Calculated properties

Crystal & Symmetry & System & Functional & Remark & Result & experimental value \\
\hline
pyrochlore Cd2O7Ta2 & - & - & r²SCAN & - & volume 12.8 Å³ per atom & volume = 12.71 Å³/atom (diffraction) \\
orthorhombic CuLaMg2S4 & Cmcm, no. 63 & negative charge carriers (e⁻) & HSE06+SOC & - & Seebeck coefficient at 600 K (doping 1e+18 per cm³) -481 μV/K; Seebeck coefficient at 600 K (doping 1e+19 per cm³) -286 μV/K; Seebeck coefficient at 600 K (doping 1e+20 per cm³) -120 μV/K & - \\
monoclinic BBaF3O & P21/c, no. 14 & holes in the valence band & HSE06+SOC & The holes are so heavy that they may hop rather than move in bands, which the calculation assumes & Seebeck coefficient at 600 K (doping 1e+18 per cm³) 794 μV/K; Seebeck coefficient at 600 K (doping 1e+19 per cm³) 596 μV/K; Seebeck coefficient at 600 K (doping 1e+20 per cm³) 398 μV/K; Seebeck coefficient at 600 K (doping 1e+21 per cm³) 203 μV/K & - \\
hexagonal AlLa3S7V & P63, no. 173 & - & r²SCAN & without LO-TO splitting & highest zone-center phonon 474 cm⁻¹ & - \\
tetragonal AgBO4Zn2 & I-42m, no. 121 & holes in the valence band & HSE06+SOC & - & highest power factor over relaxation time (300 K) 27 ×10¹⁰ W/(m K² s); highest power factor over relaxation time (600 K) 57 ×10¹⁰ W/(m K² s); highest power factor over relaxation time (900 K) 76 ×10¹⁰ W/(m K² s) & - \\
Rb2(OH)Br & P21/m & - & r²SCAN+rVV10 and r²SCAN & - & strongest infrared line 521 cm-1; strongest infrared line's intensity 226 km/mol; total infrared intensity 761 km/mol; highest polar longitudinal frequency 3751 cm-1 & - \\
monoclinic CdMg5O6 & C2/m, no. 12 & temperature: 300 K & r²SCAN & - & median free path (heat carriers) 43 nm; median speed (heat carriers) 4.5 km/s; median lifetime (heat carriers) 8.5 ps & - \\
1T-HfS2 & P-3m1, no. 164 & temperature: 300 K & r²SCAN+rVV10 & - & lattice thermal conductivity (a) 19 W/(m K); lattice thermal conductivity (b) 19 W/(m K); lattice thermal conductivity (c) 2.9 W/(m K) & - \\